delafossite CuGaO2 (R-3m) was studied in vdW-DF2 (remark: doubtful: it includes the strain energy of another functional's geometry), where its ΔH$_{f}$ equals -1.5 eV per atom. CaLaCuSe3 (P21/m) was studied in SG4 (remark: doubtful: it includes the strain energy of another functional's geometry), where its ΔH$_{f}$ equals -1.5 eV per atom. Ca$_{2}$CuLiO$_{4}$ (P4/mmm) was studied in HSE, where its ΔH$_{f}$ equals -2.0 eV per atom. Measurements on Sn (I41/amd) find a shear modulus of 20.8 GPa (polycrystal, rolled). Measurements on Sn (β, I41/amd) find a Young's modulus of 54 GPa. bct Sn (I4/mmm) was studied in GGA-PBEsol, where its D(E) averaged from about 0.4 eV below to about 0.4 eV above E$_{F}$ equals 0.539 states/eV per atom, its arithmetic mean of the Voigt and Reuss shear moduli equals 12.59 GPa, its Young's modulus E in the Hill approximation equals 35.11 GPa, its single-crystal elastic constant C11 equals 59.86 GPa, its single-crystal elastic constant C12 equals 49.69 GPa and its single-crystal elastic constant C13 equals 52.63 GPa. Experiment gives O3Y2 (Ia-3) a band gap of 5.6 eV (approximate). hexagonal O$_{3}$Y$_{2}$ (P-3m1) was studied in GW (G0W0@HSE06), where its computed band gap equals 6.4 eV. Within SevenNet-0 (machine-learned potential), Hf$_{2}$RhZr$_{3}$ (R-3m) is found to have a single-crystal elastic constant C44 of 15.78 GPa, a maximum phonon frequency at Γ (simulation cell) of 210.6 cm⁻¹, a Hill-averaged Poisson ratio of 0.433, an aggregate compressional wave velocity V$_{P}$ of 3.675 km s⁻¹, a polycrystalline shear wave velocity of 1.259 km s⁻¹ and a Θ$_{D}$ (elastic) of 153.3 K. Within r²SCAN, NiScZn (Imma) is found to have a ΔH$_{f}$ of -0.4 eV per atom. Within HSE06+D3(BJ), TaWS4 (R3m) (2 + 2 superlattice) is found to have a computed band gap of 0.0 eV. GeMg$_{2}$O$_{6}$Sn (Amm2) (2:2 superlattice) was studied in GGA-PBEsol, where its strong-absorption edge at α = 10 × 10⁴ cm⁻¹ equals 4.021 eV, its reflectance at 589 nm equals 13.33 %, its index of refraction at 589 nm equals 2.150, its optical extinction coefficient at a wavelength of 589 nm equals 0.000, its index of refraction at 193 nm equals 2.362 and its optical extinction coefficient at a wavelength of 193 nm equals 0.492. Within GGA-PBEsol, IrSi$_{2}$ (C2/m) is found to have a ΔH$_{f}$ of -0.5 eV per atom. Experimentally, InO3Y (P63cm) has a band gap of 3.8 eV (powder, diffuse reflectance edge). InO$_{3}$Y (P6$_{3}$/mmc) was studied in HSE, where its computed band gap equals 3.6 eV. AsAu$_{4}$K$_{2}$P (I-4) (1:1 superlattice) was studied in SCAN, where its harmonic average of the effective mass of holes over crystal directions equals 0.280 m₀. Ba$_{2}$CaMgPb$_{2}$ (Pmc2$_{1}$) (1:1 superlattice) was studied in GGA-PBEsol, where its ΔH$_{f}$ equals -0.6 eV per atom. Within r2SCAN+rVV10, L12 TaRh3 (Pm-3m) (remark: doubtful: it includes the strain energy of another functional's geometry) is found to have a ΔH$_{f}$ of -0.6 eV per atom. Within r2SCAN+rVV10, NiPtGe4 (P2/m) (1 + 1 superlattice) is found to have an average volume per atom of 16 Å³ per atom. In the lab, InP (F-43m) shows a volume of 25.27 Å³/atom (diffraction). Within MACE-MPA-0 (machine-learned potential), NaCl-type InP is found to have an average volume per atom of 21 Å³ per atom. Co$_{2}$Ga$_{2}$Sr (Fddd) was studied in WC, where its computed band gap equals 0.0 eV. Rb2CuAuC4 (P4/mmm) (2 + 2 superlattice) was studied in PBEsol+D3, where its average volume per atom equals 24 Å³ per atom. Within HSE06+D3(BJ), HNbSSe (R3m) (1:1 superlattice) is found to have a compression modulus of 72 GPa. MoNi$_{3}$ (P4/mmm) was studied in LDA (VWN), where its computed band gap equals 0.0 eV. Within MACE-MPA-0 (machine-learned potential), NiPdPt$_{2}$Si$_{2}$ (P3m1) is found to have a compression modulus of 163 GPa. Within r²SCAN, BaMg$_{2}$O$_{8}$Sr (C2) (2:2 superlattice) is found to have a harmonic average of the effective mass of holes over crystal directions of 2.356 m₀. Within DFT-LDA, MgPb$_{2}$S$_{2}$Se$_{2}$Sn (P2$_{1}$/m) (2:2 superlattice) (remark: doubtful: it includes the strain energy of another functional's geometry) is found to have a ΔH$_{f}$ of -0.8 eV per atom. TaNbFe4Pt2 (P4/mmm) (1 + 1 superlattice) was studied in MGGAC, where its net spin moment equals 0.7 Bohr magnetons per atom.